crystal; space group; method; result; measured
Ti2MgO4; I41/a; r2SCAN+U; "mean linear thermal expansion (1000 K) 7.5 ppm/K; mean linear thermal expansion (1300 K) 7.6 ppm/K"; -
ordered Ga0.875Al0.125P; F-43m; r2SCAN; "mean linear thermal expansion (100 K) 1.3 ppm/K; mean linear thermal expansion (200 K) 3.9 ppm/K; mean linear thermal expansion (300 K) 5.1 ppm/K; mean linear thermal expansion (400 K) 5.6 ppm/K; mean linear thermal expansion (500 K) 5.9 ppm/K; mean linear thermal expansion (700 K) 6.1 ppm/K"; -
cubic GaSb; -; r2SCAN+rVV10; "mean linear thermal expansion (1000 K) 6.9 ppm/K; mean linear thermal expansion (1300 K) 6.9 ppm/K"; -
B2 FeRh; Pm-3m; r2SCAN; "mean linear thermal expansion (1000 K) 9.7 ppm/K; mean linear thermal expansion (1300 K) 9.8 ppm/K"; -
orthorhombic ZnGeN2; -; r2SCAN; "mean linear thermal expansion (1000 K) 6.9 ppm/K; mean linear thermal expansion (1300 K) 7.0 ppm/K"; -
Zr3O; R32; r2SCAN; "mean linear thermal expansion (1000 K) 8.3 ppm/K; mean linear thermal expansion (1300 K) 8.5 ppm/K"; -
CuAu-ordered Ga2AsP; P-4m2; r2SCAN; "mean linear thermal expansion (100 K) 2.2 ppm/K; mean linear thermal expansion (200 K) 4.9 ppm/K; mean linear thermal expansion (300 K) 5.9 ppm/K; mean linear thermal expansion (400 K) 6.3 ppm/K; mean linear thermal expansion (500 K) 6.5 ppm/K; mean linear thermal expansion (700 K) 6.7 ppm/K"; GaP0.5As0.5 (alloy, F-43m): linear thermal expansion coefficient = 5.91 10⁻⁶/K (lattice constant measurements)
NASICON-type AgTi2P3O12; -; r2SCAN; "mean linear thermal expansion (100 K) -1.4 ppm/K; mean linear thermal expansion (200 K) -0.6 ppm/K; mean linear thermal expansion (300 K) 0.2 ppm/K; mean linear thermal expansion (400 K) 0.7 ppm/K; mean linear thermal expansion (500 K) 1.1 ppm/K; mean linear thermal expansion (700 K) 1.6 ppm/K"; -
AlTiNi2; Fm-3m; r2SCAN; "mean linear thermal expansion (100 K) 6.4 ppm/K; mean linear thermal expansion (200 K) 9.8 ppm/K; mean linear thermal expansion (300 K) 10.8 ppm/K; mean linear thermal expansion (400 K) 11.3 ppm/K; mean linear thermal expansion (500 K) 11.5 ppm/K; mean linear thermal expansion (700 K) 11.7 ppm/K"; -
ZrMoP; P-62m; r2SCAN; "mean linear thermal expansion (100 K) 3.5 ppm/K; mean linear thermal expansion (200 K) 6.0 ppm/K; mean linear thermal expansion (300 K) 6.8 ppm/K; mean linear thermal expansion (400 K) 7.2 ppm/K; mean linear thermal expansion (500 K) 7.4 ppm/K; mean linear thermal expansion (700 K) 7.5 ppm/K"; -
fcc Ir; Fm-3m; r2SCAN; "mean linear thermal expansion (100 K) 4.6 ppm/K; mean linear thermal expansion (200 K) 6.1 ppm/K; mean linear thermal expansion (300 K) 6.4 ppm/K; mean linear thermal expansion (400 K) 6.6 ppm/K; mean linear thermal expansion (500 K) 6.7 ppm/K; mean linear thermal expansion (700 K) 6.8 ppm/K"; linear thermal expansion coefficient = 6.8 10⁻⁶/K (approximate design value)
3R-MoS2; R3m; r2SCAN+rVV10; "mean linear thermal expansion (1000 K) 8.4 ppm/K; mean linear thermal expansion (1300 K) 8.4 ppm/K"; -
rock-salt MnS; -; r2SCAN; mean linear thermal expansion (1000 K) 15.5 ppm/K; -
Al2Ti5C3 MAX phase; -; r2SCAN; "mean linear thermal expansion (1000 K) 8.3 ppm/K; mean linear thermal expansion (1300 K) 8.4 ppm/K"; -
ZnCa; Cmcm; r2SCAN; "mean linear thermal expansion (100 K) 16.0 ppm/K; mean linear thermal expansion (200 K) 19.6 ppm/K; mean linear thermal expansion (300 K) 20.0 ppm/K; mean linear thermal expansion (400 K) 21.0 ppm/K"; -
2H-MoSe2; P63/mmc; r2SCAN+rVV10; "mean linear thermal expansion (100 K) 4.9 ppm/K; mean linear thermal expansion (200 K) 6.6 ppm/K; mean linear thermal expansion (300 K) 7.1 ppm/K; mean linear thermal expansion (400 K) 7.3 ppm/K; mean linear thermal expansion (500 K) 7.4 ppm/K; mean linear thermal expansion (700 K) 7.5 ppm/K"; linear thermal expansion coefficient = 7.2 10⁻⁶/K (in the basal plane, 293 to 1073 K, X-ray diffraction)
Ga3Sr3SbSi2O14; P321; r2SCAN; "mean linear thermal expansion (100 K) 3.1 ppm/K; mean linear thermal expansion (200 K) 5.1 ppm/K; mean linear thermal expansion (300 K) 6.2 ppm/K; mean linear thermal expansion (400 K) 6.9 ppm/K; mean linear thermal expansion (500 K) 7.3 ppm/K; mean linear thermal expansion (700 K) 7.8 ppm/K"; -
m-HfO2; -; r2SCAN; "mean linear thermal expansion (1000 K) 7.3 ppm/K; mean linear thermal expansion (1300 K) 7.4 ppm/K"; -
15R-ZnS; -; r2SCAN; "mean linear thermal expansion (100 K) 2.3 ppm/K; mean linear thermal expansion (200 K) 5.9 ppm/K; mean linear thermal expansion (300 K) 7.2 ppm/K; mean linear thermal expansion (400 K) 7.7 ppm/K; mean linear thermal expansion (500 K) 7.9 ppm/K; mean linear thermal expansion (700 K) 8.2 ppm/K"; ZnS (cubic, F-43m): linear thermal expansion coefficient = 6.7 10⁻⁶/K
CrB-type ScSi; Cmcm; r2SCAN; "mean linear thermal expansion (1000 K) 10.7 ppm/K; mean linear thermal expansion (1300 K) 10.9 ppm/K"; -
hexagonal La2O2S; -; r2SCAN; "mean linear thermal expansion (1000 K) 10.3 ppm/K; mean linear thermal expansion (1300 K) 10.4 ppm/K"; -
W2N; P63/mmc; r2SCAN; "mean linear thermal expansion (100 K) 2.4 ppm/K; mean linear thermal expansion (200 K) 4.0 ppm/K; mean linear thermal expansion (300 K) 4.7 ppm/K; mean linear thermal expansion (400 K) 5.1 ppm/K; mean linear thermal expansion (500 K) 5.3 ppm/K; mean linear thermal expansion (700 K) 5.5 ppm/K"; -
Cu2ScO4; I41/a; r2SCAN; "mean linear thermal expansion (1000 K) 10.0 ppm/K; mean linear thermal expansion (1300 K) 10.1 ppm/K"; -
In3Y9N2; P-3m1; r2SCAN; "mean linear thermal expansion (1000 K) 12.4 ppm/K; mean linear thermal expansion (1300 K) 12.5 ppm/K"; -